Calculated properties

- aragonite-type LaBO3(210) slab: r²SCAN+rVV10 specific surface energy 1.02 J m-2
- Ca2PBr (R-3m): Boltzmann equation in r²SCAN+rVV10 wave-like tunneling fraction of the lattice thermal conductivity at 300 K from the Boltzmann transport equation with r2SCAN 3.14 %, ratio of the largest to the smallest principal lattice thermal conductivity at 300 K in r2SCAN with van der Waals interactions 1.62, lattice thermal conductivity along the least conductive direction at 300 K (dispersion-corrected r2SCAN) 1.96 W/mK, mean relative phonon linewidth at 300 K (dispersion-corrected r2SCAN) 2.3 %, average κL at 300 K (BTE, r2SCAN) 2.77 W/mK
- Ni2TiSi (Fm-3m): DFT-r2SCAN G 40 GPa, Young's modulus (Y) 113 GPa
- Hf4CO (P21/c): r²SCAN+rVV10 bulk elastic modulus 185 GPa
- Ni2V2O7(10-1) slab (P21/c): r²SCAN+U specific surface energy 0.75 J m-2
- BaGa4O7 (C2/c): DFT-r2SCAN average volume per atom 15.0 Å^3/atom
- SnWO4 (P213): DFT-r2SCAN (remark: without LO-TO splitting) highest Γ-point phonon frequency 972 cm-1; vs measured: highest zone-centre phonon 955.8 cm⁻¹ (Raman and infrared spectroscopy)
- Ca3Ga3Sn2O12 (Ia-3d): DFT-r2SCAN average volume per atom 12.5 Å^3/atom